Simulation summary

We ran PBE linear response, mean field on hexagonal Ge5 Mn6 Pd6 in No. 189 (transition: Curie) and found that its MFA Curie temperature from linear-response Jij is 696 K.

When rhombohedral perovskite cesium triiodogermanate is calculated with QSGW, the minimum vertical gap Eg,dir in qsGW is 1.71 eV. Experiment gives it a band gap of 1.6 eV.